Computed values

At the PBEsol level, Cs4RbAuO2Te (P4/mmm, tetragonal) (remark: without LO-TO splitting) shows a maximum zone-center phonon frequency (no LO-TO splitting) of 576 cm⁻¹.
According to PET-OMat-S (machine-learned potential), SmAu2Ge2 (I4/mmm) (remark: without LO-TO splitting) has a maximum zone-center phonon frequency (no LO-TO splitting) of 258 cm⁻¹.
At the PET-OMat-S (machine-learned potential) level, a sheet of NbS2 (remark: without LO-TO splitting) shows a maximum zone-center phonon frequency (no LO-TO splitting) of 382 cm⁻¹.
At the PET-OMat-S (machine-learned potential) level, CrPt4Ni3 (I4/mmm, tetragonal) (remark: without LO-TO splitting) shows a maximum zone-center phonon frequency (no LO-TO splitting) of 260 cm⁻¹.
At the PET-OMat-S (machine-learned potential) level, Ba5Mg6 (P-6m2, hexagonal) (remark: without LO-TO splitting) shows a maximum zone-center phonon frequency (no LO-TO splitting) of 229 cm⁻¹.
According to LDA, AuAlS2 (P4_2/m, tetragonal) (remark: doubtful: it relaxed to a cell whose proportions differ from the given one's by over 8%; without LO-TO splitting) has a maximum zone-center phonon frequency (no LO-TO splitting) of 511 cm⁻¹.
According to PET-MAD-S 1.6 (machine-learned potential), Na3SiH7 (P4/mbm, tetragonal) (remark: without LO-TO splitting) has a maximum zone-center phonon frequency (no LO-TO splitting) of 1910 cm⁻¹.
At the PBEsol level, SrMgTi2N4 (P4mm) (remark: without LO-TO splitting) shows a maximum zone-center phonon frequency (no LO-TO splitting) of 839 cm⁻¹.
At the HSE06 level, Sc2Rh4TlAl (P4/mmm, tetragonal) (remark: without LO-TO splitting) shows a maximum zone-center phonon frequency (no LO-TO splitting) of 335 cm⁻¹.
According to r2SCAN, B2 RuGa (Pm-3m, cubic) (-0.75% equibiaxial strain in (001)) (remark: doubtful: the result may have an error that comes from the set-up or the analysis; without LO-TO splitting) has a maximum zone-center phonon frequency (no LO-TO splitting) of 224 cm⁻¹.
At the PBEsol level, Ag2LiSbSe4 (I-42m) (remark: without LO-TO splitting) shows a maximum zone-center phonon frequency (no LO-TO splitting) of 306 cm⁻¹.
When unstrained Se (chain-structured selenium, P3121) is measured, the highest zone-centre phonon is 236 cm⁻¹ (powder, Raman spectroscopy). According to MACE-MPA-0+D3(BJ) (machine-learned potential), t-Se (+4.5% [11-20] uniaxial strain, lateral dimensions fixed) (remark: without LO-TO splitting) has a maximum zone-center phonon frequency (no LO-TO splitting) of 213 cm⁻¹.
According to PET-OMAD-S+D3(BJ) (machine-learned potential), K2Li2HfSe4 (C2/m, monoclinic) (remark: without LO-TO splitting) has a maximum zone-center phonon frequency (no LO-TO splitting) of 451 cm⁻¹.
At the SevenNet-0+D3(BJ) (machine-learned potential) level, C28Cl14O6 (P21/c) (remark: without LO-TO splitting) shows a maximum zone-center phonon frequency (no LO-TO splitting) of 1792 cm⁻¹.
At the SevenNet-l3i5 (machine-learned potential) level, Ba2BiO3F (P4/nmm) (remark: without LO-TO splitting) shows a maximum zone-center phonon frequency (no LO-TO splitting) of 514 cm⁻¹.
At the PET-OMAD-S (machine-learned potential) level, ZrIr2Pt (P4/mmm, tetragonal) (remark: without LO-TO splitting) shows a maximum zone-center phonon frequency (no LO-TO splitting) of 202 cm⁻¹.